Simulation summary

- CsAu2AsS4 (I222): r2SCAN+rVV10 shifted to the HSE06 gap refractive index n_a at 589 nm 2.67, index of refraction along b at a wavelength of 589 nm 2.50, index of refraction along c at a wavelength of 589 nm 2.46
- Cs₄CdSb₂ (No. 166): r2SCAN+rVV10 shifted to the HSE06 gap refractive index perpendicular to the c axis at 589 nm 2.69, index of refraction along c at a wavelength of 589 nm 3.86
- BaSrSbI (No. 160): r2SCAN+rVV10 shifted to the HSE06 gap refractive index perpendicular to the c axis at 589 nm 3.05, index of refraction along c at a wavelength of 589 nm 2.86
- SrVHTeO₆ (No. 14): r2SCAN shifted to the HSE06 gap refractive index at 589 nm at 41° to the c axis 1.96, n(589 nm) at 30° from the a axis 1.98, index of refraction along b at a wavelength of 589 nm 2.04
- C7H2Cl3N (P21/c): r2SCAN+rVV10 shifted to the HSE06 gap n(589 nm) at 45° from the a axis 1.55, index of refraction along b at a wavelength of 589 nm 1.96, refractive index at 589 nm at 37° to the c axis 2.18
- Y₆FeSi₂S₁₄ (No. 143): r2SCAN shifted to the HSE06 gap refractive index perpendicular to the c axis at 589 nm 2.48, index of refraction along c at a wavelength of 589 nm 2.46
- NpSb₂O₆ (No. 12): r2SCAN+rVV10 shifted to the HSE06 gap refractive index at 589 nm nearly normal to the ab plane 2.31, n(589 nm) at 3° from the a axis 2.39, index of refraction along b at a wavelength of 589 nm 2.53
- defect chalcopyrite cadmium gallium telluride (No. 82): r2SCAN+rVV10 shifted to the HSE06 gap refractive index perpendicular to the c axis at 589 nm 3.47, index of refraction along c at a wavelength of 589 nm 3.48; vs expt.: refractive index 3 (spectroscopic ellipsometry)